Calculated properties

Task: estimate the CHGNet 0.3.0 (machine-learned potential) result for B1 Ni2 (I4/mcm, no. 140).
Answer: minimum optical phonon frequency ω$_{min}$ at the Γ point (imaginary modes negative) -280.7 cm⁻¹

Q: What does r2SCAN meta-GGA give for high-pressure δ-V$_{2}$O$_{5}$ (+4.5% biaxial strain in (010), no Poisson relaxation)?
A: The minimum optical phonon frequency ω$_{min}$ at the Γ point (imaginary modes negative) is -58.48 cm⁻¹, the average electronic part of the relative permittivity is 7.223 and the long-wavelength refractive index n$_{∞}$ averaged over polarisation directions is 2.688.
Measurements on unstrained V2O5 (Pmmn) find an electronic permittivity of 4 and a refractive index of 2.42.

Q: What does r2SCAN meta-GGA give for As1 P1 Sn1 Zn1 (I2$_{1}$2$_{1}$2$_{1}$, no. 24)?
A: The minimum optical phonon frequency ω$_{min}$ at the Γ point (imaginary modes negative) is 75.11 cm⁻¹, the average lattice thermal conductivity at 300 K is 23.95 W/m·K and the average κ$_{L}$ at 300 K (isotopically pure) is 24.78 W/m·K.
Measurements on As1 P1 Sn1 Zn1 (alloy, I-42d) find a thermal conductivity of 2.3 W/(m K) (300 K, flash thermal diffusivity).

Task: estimate the SevenNet-0 (machine-learned potential) result for ZnHg3Te4 (R3m).
Answer: minimum optical phonon frequency ω$_{min}$ at the Γ point (imaginary modes negative) 17.46 cm⁻¹

Task: estimate the MACE-MPA-0 (machine-learned potential) result for Sb1 Sr1 Ti1 (I4/mmm, no. 139) ((110) biaxial strain, ε = +0.5%).
Answer: minimum optical phonon frequency ω$_{min}$ at the Γ point (imaginary modes negative) 72.23 cm⁻¹

Q: What does GGA-PBEsol give for Nb1 Ru2 (P$\bar{6}$m2, no. 187)?
A: The minimum optical phonon frequency ω$_{min}$ at the Γ point (imaginary modes negative) is 31.26 cm⁻¹.

Q: What does HSE06 hybrid DFT give for Ca4OS3 (Pmn21) (+3.6% shear strain between [100] and [010])?
A: The minimum optical phonon frequency ω$_{min}$ at the Γ point (imaginary modes negative) is 48.41 cm⁻¹.

Q: What does r2SCAN meta-GGA give for Bi1 Na3 S4 (I$\bar{4}$2m, no. 121) (constrained to the Ag$_{3}$BiS$_{4}$ lattice)?
A: The minimum optical phonon frequency ω$_{min}$ at the Γ point (imaginary modes negative) is -46.08 cm⁻¹.

Task: estimate the GGA-PBEsol result for Heusler VFe$_{2}$Al.
Answer: minimum optical phonon frequency ω$_{min}$ at the Γ point (imaginary modes negative) 236.8 cm⁻¹

Task: estimate the r2SCAN meta-GGA result for Co4 Hf1 Rh1 (F$\bar{4}$3m, no. 216) (constrained to the NbRhCo$_{4}$ lattice).
Answer: minimum optical phonon frequency ω$_{min}$ at the Γ point (imaginary modes negative) 137.8 cm⁻¹

Task: estimate the DFT-LDA result for ordered Sc$_{0.6}$In$_{0.4}$N (I4/mmm, no. 139).
Answer: minimum optical phonon frequency ω$_{min}$ at the Γ point (imaginary modes negative) 96.86 cm⁻¹

Q: What does PET-MAD-S 1.6 (machine-learned potential) give for Au1 Ni1 Pb2 (P$\bar{3}$m1, no. 164) (-3.6% biaxial strain in (10$\bar{1}$0), no Poisson relaxation)?
A: The minimum optical phonon frequency ω$_{min}$ at the Γ point (imaginary modes negative) is 82.83 cm⁻¹.

Q: What does GFN1-xTB (tight binding) give for Al1 Ga1 In4 N6 (Pm, no. 6) (-1% uniaxial strain parallel to [100])?
A: The minimum optical phonon frequency ω$_{min}$ at the Γ point (imaginary modes negative) is 61.65 cm⁻¹.

Task: estimate the HSE06 hybrid DFT result for Li2 Mg1 Sn1 Te4 (I$\bar{4}$, no. 82) (P = 2 GPa).
Answer: minimum optical phonon frequency ω$_{min}$ at the Γ point (imaginary modes negative) 40.13 cm⁻¹

Task: estimate the r2SCAN meta-GGA result for Al4N3P (P-43m) (at 8 GPa).
Answer: minimum optical phonon frequency ω$_{min}$ at the Γ point (imaginary modes negative) 254.3 cm⁻¹, average lattice thermal conductivity at 300 K 93.73 W/m·K and average κ$_{L}$ at 300 K (isotopically pure) 93.76 W/m·K

Q: What does r2SCAN meta-GGA give for Cs2NaAlCl6 (Fm-3m)?
A: The minimum optical phonon frequency ω$_{min}$ at the Γ point (imaginary modes negative) is 56.05 cm⁻¹, the average electronic part of the relative permittivity is 2.728, the long-wavelength refractive index n$_{∞}$ averaged over polarisation directions is 1.652 and the signed birefringence (n$_{ε}$ − n$_{ω}$) is 0.000.

Q: What does SevenNet-l3i5 (machine-learned potential) give for Cu1 Nb3 Ru4 (I4/mmm, no. 139) (-3.6% biaxial strain in (001), no Poisson relaxation)?
A: The minimum optical phonon frequency ω$_{min}$ at the Γ point (imaginary modes negative) is 74.66 cm⁻¹.

Task: estimate the GGA-PBEsol result for pyrochlore Sc$_{2}$Si$_{2}$O$_{7}$ ((111) biaxial strain, ε = -1%).
Answer: minimum optical phonon frequency ω$_{min}$ at the Γ point (imaginary modes negative) -29.49 cm⁻¹, average electronic part of the relative permittivity 4.446, long-wavelength refractive index n$_{∞}$ averaged over polarisation directions 2.108 and signed birefringence (n$_{ε}$ − n$_{ω}$) 0.003
As measured, unstrained Sc2Si2O7 (thortveitite, C2/m) has a refractive index of 1.809 (single crystal, at 589 nm, greatest principal value).

Task: estimate the GGA-PBEsol result for Ag1 Ni2 Sn2 (P3m1, no. 156).
Answer: minimum optical phonon frequency ω$_{min}$ at the Γ point (imaginary modes negative) 92.79 cm⁻¹, basal-plane resistivity due to electron-phonon scattering at 300 K 8.570 μΩ cm, c-axis electron-phonon resistivity at 300 K 17.57 μΩ cm, e-ph coupling constant 0.196 and electron mean free path at 300 K 13.67 nm

Q: What does r2SCAN+D4 give for As2 Ba1 Mg2 O8 (R$\bar{3}$, no. 148) (P = 1.5 GPa)?
A: The minimum optical phonon frequency ω$_{min}$ at the Γ point (imaginary modes negative) is 92.96 cm⁻¹, the average electronic part of the relative permittivity is 3.047, the long-wavelength refractive index n$_{∞}$ averaged over polarisation directions is 1.746 and the signed birefringence (n$_{ε}$ − n$_{ω}$) is -0.018.

Q: What does GGA-PBEsol give for hexagonal WN (P$\bar{6}$m2, no. 187) (+5.4% shear deformation between [1$\bar{1}$00] and [11$\bar{2}$0])?
A: The minimum optical phonon frequency ω$_{min}$ at the Γ point (imaginary modes negative) is 439.6 cm⁻¹.

Task: estimate the PET-OMAD-S (machine-learned potential) result for delta-Pd$_{2}$Al$_{3}$ (P = 3 GPa).
Answer: minimum optical phonon frequency ω$_{min}$ at the Γ point (imaginary modes negative) 152.4 cm⁻¹

Q: What does PET-OMat-S (machine-learned potential) give for Al6 Cu1 Ir1 Ti1 (P4mm, no. 99)?
A: The minimum optical phonon frequency ω$_{min}$ at the Γ point (imaginary modes negative) is 91.76 cm⁻¹.

Q: What does rVV10 give for Au1 B1 O2 (C2/c, no. 15)?
A: The minimum optical phonon frequency ω$_{min}$ at the Γ point (imaginary modes negative) is 87.43 cm⁻¹.

Q: What does GGA-PBEsol give for La1 Li1 S2 (R3m, no. 160)?
A: The minimum optical phonon frequency ω$_{min}$ at the Γ point (imaginary modes negative) is 95.44 cm⁻¹.

Task: estimate the r2SCAN meta-GGA result for Ca1 Pt1 Te1 (I4$_{1}$md, no. 109).
Answer: minimum optical phonon frequency ω$_{min}$ at the Γ point (imaginary modes negative) 17.10 cm⁻¹

Task: estimate the GGA-PBEsol result for Al2 As2 Ga1 Sb1 (Imm2, no. 44) ((010) biaxial strain, ε = +2.4%).
Answer: minimum optical phonon frequency ω$_{min}$ at the Γ point (imaginary modes negative) 69.28 cm⁻¹, average lattice thermal conductivity at 300 K 25.26 W/m·K and average κ$_{L}$ at 300 K (isotopically pure) 25.61 W/m·K

Q: What does GGA-PBEsol give for C2 In1 Sc4 Si1 (P$\bar{6}$m2, no. 187)?
A: The minimum optical phonon frequency ω$_{min}$ at the Γ point (imaginary modes negative) is 62.77 cm⁻¹.

Q: What does HSE06 hybrid DFT give for Ba1 Cd2 Mg1 Pd2 (P$\bar{3}$m1, no. 164) (constrained to the BaMgPd$_{2}$Zn$_{2}$ lattice)?
A: The minimum optical phonon frequency ω$_{min}$ at the Γ point (imaginary modes negative) is 33.96 cm⁻¹.

Task: estimate the r2SCAN meta-GGA result for Ni2 Si3 (Immm, no. 71) (constrained to the Al$_{3}$Ni$_{2}$ lattice).
Answer: minimum optical phonon frequency ω$_{min}$ at the Γ point (imaginary modes negative) 63.60 cm⁻¹

Task: estimate the MACE-MPA-0 (machine-learned potential) result for BaAg2PtAu (I4mm).
Answer: minimum optical phonon frequency ω$_{min}$ at the Γ point (imaginary modes negative) 51.13 cm⁻¹

Task: estimate the HSE06 hybrid DFT result for Ca1 Ga2 Ge1 Pd1 (I4mm, no. 107).
Answer: minimum optical phonon frequency ω$_{min}$ at the Γ point (imaginary modes negative) 104.4 cm⁻¹